Calculated properties

Mg2Zn2Se3S (Pc, #7) by PET-OMat-S+D3(BJ) (machine-learned potential) -> formation energy -0.99 eV per atom
AuFeI4 (I-4, #82), cell parameters taken from AgFeI4 by GGA-PBEsol -> electronic density of states near the Fermi level (within about 0.2 eV) 0.337 states/eV per atom, spin polarisation of the electronic states near the Fermi level -10.76 %, maximum spin magnetic moment on a single atom 3.477 μB
Sb2SnSe5 (P1, #1), -1.6% (001) biaxial strain by GW (G₀W₀@HSE06) -> calculated lowest direct band-gap energy E_dir 2.615 eV
AuAg (Pmmn, #59) by GGA-PBEsol -> bulk modulus B0 145 GPa
HfIr2Ga (Fmmm, #69) by HSE -> average volume per atom 15.5 A^3/atom
Rb2LiRhBr6 (P-3m1, #164), ε_[11-20] = +2%, uniaxial by DD-r2SCANH -> calculated bandgap energy 4.27 eV
W2C3 (P63/mmc, #194), cell parameters taken from W2N3 by HSE06+D3(BJ) (remark: without LO-TO splitting) -> highest phonon wavenumber at q = 0 (without LO–TO splitting) 757 cm⁻¹
Ca4Zn4S5Se3 (P3m1, #156) by LDA (remark: doubtful: it includes the strain energy of another functional's geometry) -> formation energy -1.24 eV per atom
LaNbO4 (Cmc21) by r²SCAN (remark: without LO-TO splitting) -> highest phonon wavenumber at q = 0 (without LO–TO splitting) 804 cm⁻¹ [observed: LaNbO4 (monoclinic fergusonite, C2/c): highest zone-centre phonon = 803.4 cm⁻¹ (powder, 300 K, Raman spectroscopy)]
Zn4SeTe3 (P4/mmm) by r²SCAN (remark: without LO-TO splitting) -> highest phonon wavenumber at q = 0 (without LO–TO splitting) 154 cm⁻¹
AgAl3P2Te2 (P-4m2, #115) by r²SCAN -> theoretical density 4.166 g/cm3, avg. NN distance rNN 2.504 Å, unit cell dimension a 4.053 Å, c-axis lattice parameter 12.28 Å, mean bond length between the P site and its 4 nearest neighbours 2.412 Å
ZrZnGa2 (P4/mmm, #123), at 1.5 GPa by HSE -> electronic density of states near the Fermi level (within about 0.2 eV) 0.217 states/eV per atom, average Fermi velocity 9.794 10⁵ m/s